Calculated properties

formula & space group & case & method & remark & result & experiment \\
\hline
AlInAsSb(110) slab & Pmn2$_1$ & 11.2 Å slab & r²SCAN & - & surface energy per unit area 0.53 J/m² & - \\
KTlO2 & R-3m & (11-20) surface, 5.2 Å film & LAK & - & E$_{vac}$ − E$_{CBM}$ 2.88 eV & - \\
HfO$_2$ & P4$_2$/nmc & Fe$_{Hf}$ center, Fe doping level: 6.25% & Hartree-Fock & - & computed occupied-unoccupied gap 6.574 eV & - \\
MnAg$_2$MgO$_4$ & P2/m & neutral V$_{Mn}$ center, calculated in a cell of 32 atoms & PBEsol+DMFT & - & maximum long-time d-shell magnetic moment in the paramagnetic phase 2.947 μ_B; maximum equal-time d-shell moment 3.166 μ_B & - \\
GaNi$_3$Te$_2$ & - & Sn$_{Ga}$ center in a sheet, Sn doping level: 25% & GGA-PBEsol & - & mean density of states in a window of roughly ±0.4 eV centred on E$_F$ 0.618 states/eV per atom & - \\
SnAg$_5$ & - & (010) slab, thickness ≈ 9 Å, indexed as {110} in the underlying cubic cell, Cu substituted for the outermost Ag & GGA-PBEsol & - & mean density of states in a window of roughly ±0.2 eV centred on E$_F$ 0.252 states/eV per atom & - \\
CaRuFeP2 & I-4m2 & Te substituting for P, 1 in 10 & GGA-PBEsol & - & mean density of states in a window of roughly ±0.4 eV centred on E$_F$ 0.444 states/eV per atom & - \\
L21 InCu$_2$Nd & - & - & r²SCAN & - & cell volume per atom 19.3 Å³ per atom & volume 19.19 Å³/atom (diffraction) \\
Zn$_2$CaSrO$_4$ & Pmn2$_1$ & - & MACE-MPA-0 (machine-learned potential) & - & formation enthalpy -2.24 eV per atom & - \\
β-ZrBaF$_6$(110) slab & - & 6.3 Å slab & HSE03 & - & VBM depth below vacuum 9.47 eV & - \\
Mg$_6$SiO$_8$ & Fm-3m & - & HSE & - & computed largest eigenvalue gap in the neighborhood of the Fermi level 6.832 eV; computed occupied-unoccupied gap 6.832 eV & - \\
PtFeO2 & R-3m & - & WC & - & magnetic moment per atom 0.88 μB per atom & - \\
BaIn2O4 & I41/amd & N substituting for O, 1 in 16 & mBEEF & doubtful: it includes the strain energy of another functional's geometry & substitution energy E$_{sub}$ 4.84 eV & - \\
pyrite-type FeTe2 & Pa-3 & (001) surface, 9.3 Å film & HISS & doubtful: this k-mesh is coarse for a metal & E$_{vac}$ − E$_{CBM}$ 4.06 eV & - \\
InIr$_4$Y$_5$ & P4/mmm & neutral V$_{Y}$ center (4-fold site), 40-atom host supercell, chemical potentials taken from the elemental phases & PET-OMat-S (machine-learned potential) & - & formation energy 3.19 eV & - \\
CaSr$_2$I$_6$ & - & neutral V$_{Ca}$ center in a sheet, 45-atom host supercell, chemical potentials taken from the elemental phases & r²SCAN & - & formation energy 7.23 eV & - \\
RuCa$_2$LiO$_6$ & P2$_1$/c & - & r²SCAN & - & lattice parameter a 5.328 Å; b-axis length 5.583 Å; length of lattice vector c 9.185 Å & - \\
Al3P2Sb & Imm2 & neutral Al vacancy (next to 2 P and 2 Sb), 54-atom cell & r²SCAN & - & average outward displacement of the defect's nearest neighbors -0.179 Å; maximum change in position of a host atom 0.473 Å & - \\
TiZrHf$_2$N$_4$ & P4/mmm & C$_{N}$ center (next to 4 Hf and 2 Zr), 1/16 substitution & SOGGA & - & mean density of states in a window of roughly ±0.4 eV centred on E$_F$ 0.377 states/eV per atom & - \\
GaCr$_2$C MAX phase & - & Ca$_{Cr}$ center, 1/16 substitution & r2SCAN+rVV10 & doubtful & substitution energy E$_{sub}$ 0.16 eV & - \\
Pt$_5$CrP & P4/mmm & - & PBEsol+DMFT & - & maximum long-time d-shell magnetic moment in the paramagnetic phase 3.755 μ_B; maximum equal-time d-shell moment 3.946 μ_B & - \\
MoW$_3$Ta$_2$N$_6$ & P3m1 & neutral V$_{N}$ center (next to 4 W), calculated in a cell of 48 atoms & r2SCAN+SOC & - & mean density of states in a window of roughly ±0.4 eV centred on E$_F$ 0.527 states/eV per atom & - \\
AuCaSrSi$_3$ & Fmmm & - & r2SCAN+SOC & - & mean density of states in a window of roughly ±0.4 eV centred on E$_F$ 0.195 states/eV per atom & - \\
AlCl3 & R-3 & sheet, 3 layers & r2SCAN+rVV10 & - & cleavage energy E$_{cl}$ 0.21 J/m² & - \\
FeMo$_2$Ta$_3$(110) slab & P4/mmm & 4.5 Å slab & HSE & - & mean density of states in a window of roughly ±0.2 eV centred on E$_F$ 0.676 states/eV per atom; spin polarization P close to the Fermi level -26.42 %; largest local spin magnetic moment μ$_{spin}$ 2.661 μ_B & - \\
ZrHf$_3$CN$_2$ & R3m & - & MACE-MPA-0 (machine-learned potential) & - & bulk modulus 214 GPa & - \\
trirutile Bi$_2$MgO$_6$(001) slab & - & 9.8 Å slab & GGA-PBEsol & - & VBM depth below vacuum 6.82 eV & - \\
NiCdRbCsF$_6$ & F-43m & - & r²SCAN & not the ground state & electron effective mass m* 1.38 mₑ & - \\
ordered PbSe$_{0.8}$Te$_{0.2}$(110) slab & I4/mmm & 12.4 Å slab & DFT-LDA & doubtful: it includes the strain energy of another functional's geometry & surface energy per unit area 0.21 J/m² & - \\
AlInSc$_2$N$_4$(110) slab & P4/mmm & 6.7 Å slab & r²SCAN & - & surface energy per unit area 1.04 J/m² & - \\
UCuPO & P4/nmm & (100) surface, 5.6 Å film & LDA+U & - & work function Φ 4.18 eV & - \\
BaTiNiAs2 & I-4m2 & (100) surface, 12.0 Å film & r2SCAN+rVV10 & - & computed band gap E$_g$ 0.00 eV & - \\